Crystal; Symmetry; Theory; Result; experiment
In2Cr3O12; R32; r2SCAN+U; atomic volume 18 Å3/atom; -
BiCdO₂Br; Amm2; HSE06; theoretical band-gap energy 3.0 eV; BiCdO2Br (alloy, I4/mmm): band gap 2.76 eV (nanostructure, diffuse reflectance)
Li5AgO4; I-4; r2SCANh; atomic volume 10 Å3/atom; -
TiAl₂Si; I4/mmm; r2SCAN; "density 3.64 g/cm³; ΔE vs. competing phases 25 meV/atom; cohesive energy per atom 4.54 eV/atom; density of states at the Fermi level 0.45 per eV per atom"; -
Li₇Y₃Ag₂P₆; P31m; r2SCAN+rVV10; "density 4.03 g/cm³; cohesive energy per atom 3.92 eV/atom"; -
TaIrSi; Pnma; PBE; "shear elastic modulus 125.9 GPa; Young's modulus 325 GPa"; -
Ta₅Al₃C; P6₃/mcm; r2SCAN; theoretical band-gap energy 0.0 eV; -
KRhS₂; R-3m; PBE; magnetic moment per atom 0.0 μ_B/atom; -
Sr2SiSe4; P21; PBE; "density 4.25 g/cm³; ΔE vs. competing phases -13 meV/atom; cohesive energy per atom 4.00 eV/atom"; -
KAuCl₃; C2/m; r2SCAN+rVV10; theoretical band-gap energy 0.8 eV; -
Ag₃AsS₃; R3c; PBE; atomic volume 23 Å3/atom; volume 20.98 Å³/atom (diffraction)
orthorhombic LiMnO₂; -; r2SCANh; enthalpy of formation -2.2 eV/atom; formation enthalpy -839.4 kJ/mol, or -2.175 eV/atom (powder, 300 K)